First-principles data

As measured, MgMoN2 (P63/mmc) has a volume of 9.68 Å³/atom (298 K, diffraction). magnesium molybdenum nitride (MgMoN2) (space group P63/mmc, No. 194) was studied in r²SCAN, where its mean atomic volume equals 9.6 Å³/atom. Sc2RuCo (space group Fm-3m) was studied in TPSS, where its average DOS within approximately ±0.2 eV of the Fermi level equals 0.543 states/eV per atom and its ⟨v_F⟩ equals 5.854 10⁵ m/s. Within PET-MAD-S 1.6 (machine-learned potential), AlHRbSb (space group R3m, No. 160) is found to have an elastic constant C44 of 14.02 GPa, a VRH Poisson's ratio of 0.241, a longitudinal wave velocity of the polycrystalline aggregate of 3.789 km/s, a polycrystalline shear wave velocity of 2.213 km/s and an elastic Debye temperature θ_D of 242.1 K. beryllium cadmium oxide (BeCdO2) (space group Pmn21, No. 31) was studied in r²SCAN (remark: without LO-TO splitting), where its top zone-centre optical mode equals 848 cm-1. AuAgSn4 (space group P4/mmm) was studied in HISS, where its calculated bandgap equals 0.00 eV. Within PBEsol, KMg4PAs2 (space group P4/mmm) is found to have a mean atomic volume of 24.3 Å³/atom. titanium bismuth sulfide (TiBiS2) (space group P-6m2, No. 187) (shear strain of +3.6% between the [11-20] and [0001] directions) was studied in PET-OMat-S (machine-learned potential) (remark: without LO-TO splitting), where its top zone-centre optical mode equals 373 cm-1. Within r²SCAN, ZrTaIr6 (space group P4/mmm) is found to have a mean atomic volume of 15.1 Å³/atom. Within PBEsol, the Ta-Fe-Co-Pt compound Ta2FeCoPt4 (space group Cmmm, No. 65) (lattice fixed to that of Ta2FeCoNi4) is found to have an average DOS within approximately ±0.2 eV of the Fermi level of 0.620 states/eV per atom, a spin polarisation near the Fermi level of -33.37 % and a highest spin magnetic moment among all atomic sites of 1.601 μ_B. Within PBEsol, the Pd-In compound Pd3In (space group Pm-3m, No. 221) is found to have a frequency of the lowest Γ-point optical mode (negative values denote imaginary frequencies) of 125.4 cm-1. Within PBEsol, NaRbS (space group P42/mmc) is found to have a m_e* of 0.31 mₑ. lanthanum nickel palladium arsenide (LaNiPdAs2) (space group F222, No. 22) was studied in HISS+SOC, where its calculated bandgap equals 0.00 eV. Within PBEsol, Cu3AsSe4 (space group I-42m) (-0.8% uniaxial strain along [001]) (remark: without LO-TO splitting) is found to have a top zone-centre optical mode of 224 cm-1. Experiment gives unstrained ZnS (sphalerite, F-43m) a band gap of 3.7 eV (0 K). Within GW (G0W0@PBE), zinc sulphide (space group P3m1, No. 156) (ε_biax = +2.4% in the (0001) plane, all other strains zero) is found to have a calculated direct band gap of 3.070 eV. Within r²SCAN, RbAg2Cl3 (space group Immm) is found to have a frequency of the lowest Γ-point optical mode (negative values denote imaginary frequencies) of 30.84 cm-1, a mean electronic dielectric constant ε_∞ of 3.316 and a directionally averaged long-wavelength refractive index of 1.821. BaMgS2O8 (space group R-3) was studied in PBEsol, where its G_VRH equals 34.93 GPa, its Young's modulus E in the Hill approximation equals 86.55 GPa, its elastic constant C11 equals 117.3 GPa, its elastic constant C12 equals 30.86 GPa and its elastic constant C13 equals 37.52 GPa.